Calculated properties

formula; symmetry; system; functional; remark; result; experimental value
HfTiN2; P-6m2; -; DFT-PBE; doubtful: it includes the strain energy of another functional's geometry; E_form -1.7 eV per atom; -
ZnMgNa2As2; P-4m2, No. 115; -; DFT-PBEsol; -; "ρ_calc 3.737 g/cm^3; nearest-neighbor distance averaged over all atoms 2.753 Å; average nearest-neighbor distance around Mg (CN = 4) 2.626 Å; average nearest-neighbor distance around Zn (CN = 4) 2.626 Å"; -
aluminium nitride; -; at 4 GPa; DFT-PBEsol; -; "second-order elastic constant C33 368.7 GPa; second-order elastic constant C44 113.1 GPa; ν_VRH 0.266; longitudinal wave velocity of the polycrystalline aggregate 10.67 km s⁻¹; aggregate shear-wave velocity V_S 6.025 km s⁻¹; θ_D from the mean sound velocity 918.4 K"; "AlN (P63mc) at ambient pressure: C44 118 GPa, Poisson's ratio 0.25 (ceramic, hot-pressed); AlN (hexagonal, P63mc) at ambient pressure: Debye temperature 950 K (from elastic constants, from polycrystalline elastic constants); AlN (wurtzite, P63mc) at ambient pressure: C33 395 GPa, longitudinal speed of sound 10127 m/s, transverse speed of sound 6333 m/s, or 6.333 km/s"
lithium zinc phosphide; F-43m, No. 216; -; PET-OMAD-S (machine-learned potential); without LO-TO splitting; highest-frequency Γ mode without LO–TO splitting 375 cm^-1; highest zone-centre phonon 363 cm⁻¹ (Raman scattering)
B3N2P; I-4m2, No. 119; +2% biaxial strain in the (100) plane; DFT-PBEsol; -; "G_Hill 238.4 GPa; VRH-averaged elastic modulus E 537.2 GPa; strain-induced change in total energy 12.74 meV/atom; half-trace of the in-plane stress tensor (compression negative) 13.05 GPa; ν_VRH 0.127"; -
defect chalcopyrite ZnGa2Te4; I-4; -; HSE06@PBE; -; computed direct gap E_g,dir 1.862 eV; band gap 1.35 eV (defect chalcopyrite, 298 K, structure uncertain)
GaInSbP3; P3m1, No. 156; -; HSE03; -; computed E_g 0.0 eV; -
TiHf2C3; Immm, No. 71; -; DFT-PBEsol; -; θ_D from the mean sound velocity 608.9 K; -